Formula & Space group & Case & Functional & Remark & Result & experimental value \\
\hline
8H-SiC & - & uniaxially strained by -1.5% along [0001] & vdW-DF-cx & - & theoretical band gap 1.65 eV & unstrained SiC (8-layer polytype, P63mc): band gap = 2.8 eV (optical) \\
tetragonal TiSiC$_{2}$ & P$\bar{4}$m2 & uniaxially strained by -1% along [110] & PET-MAD-S 1.6 (machine-learned potential) & - & cell volume per atom 11.7 Å^3/atom & - \\
tetragonal RuWO$_{4}$ & I4$_{1}$md & - & HSE12s & - & theoretical band gap 1.15 eV & - \\
Ba3Al2MoO9 & P-3m1 & - & B3LYP+SOC & - & theoretical band gap 3.60 eV & - \\
rhombohedral Na$_{2}$HfTeO$_{6}$ & R$\bar{3}$ & - & GGA-PBEsol & - & static dielectric constant ε$_{0}$ 24.6 & - \\
Zr6FeIn2 & P-62m & - & OFR2 & - & density of electronic states g(E) within roughly 0.2 eV on either side of the Fermi level 1.211 states/eV per atom & - \\
tetragonal ordered Cd$_{0.25}$Zn$_{0.75}$Se & P$\bar{4}$m2 & under biaxial strain of -0.75% in the (110) plane & MS-PBEl & - & cell volume per atom 24.6 Å^3/atom & - \\
rhombohedral NaYSeTe & R3m & - & HSE & - & cell volume per atom 28.5 Å^3/atom & - \\
RuO2 & P42/mnm & - & HSE & - & density of electronic states g(E) within roughly 0.2 eV on either side of the Fermi level 0.190 states/eV per atom & - \\
orthorhombic B$_{4}$PAsSb$_{2}$ & Amm2 & under biaxial strain of +0.75% in the (010) plane & r²SCAN & - & length of lattice vector a 3.525 Å; b-axis length 6.982 Å; unit-cell parameter c 10.05 Å; ρ$_{calc}$ 5.270 g/cm³; average nearest-neighbour interatomic distance 2.096 Å; minimum first-shell coordination distance d$_{min}$ of Sb 2.213 Å & - \\
cubic Mn$_{2}$OsSi & F$\bar{4}$3m & - & GGA-PBEsol & not the ground state & density of electronic states g(E) within roughly 0.2 eV on either side of the Fermi level 0.344 states/eV per atom; mean Fermi velocity ⟨v$_{F}$⟩ 2.532 10⁵ m/s; spin polarization near E$_{F}$ 61.64 %; isotropic shear modulus μ (Hill approximation) 136.9 GPa; aggregate Young's modulus Y (VRH) 352.1 GPa; elastic stiffness coefficient c$_{11}$ 410.6 GPa & - \\
monoclinic ordered WSe$_{0.75}$S$_{0.25}$Te & Cm & - & DFT-LDA & doubtful: it includes the strain energy of another functional's geometry & ΔE$_{f}$ -0.39 eV/atom & - \\
thortveitite (Sc2Si2O7) & C2/m & +1% uniaxial strain along [001] & B1WC & - & theoretical band gap 6.11 eV & - \\
Hg5MgSe2Te4 & P3m1 & - & GGA-PBEsol & - & cell volume per atom 32.4 Å^3/atom & - \\
rhombohedral ordered AlAs$_{0.5}$Sb$_{0.5}$ & R3m & - & GGA-PBEsol & doubtful & static dielectric constant ε$_{0}$ 12.8 & - \\
tetragonal Zr$_{2}$Ag$_{3}$ & I4/mmm & - & r²SCAN & without LO-TO splitting & highest optical phonon frequency at Γ 175 cm^-1 & - \\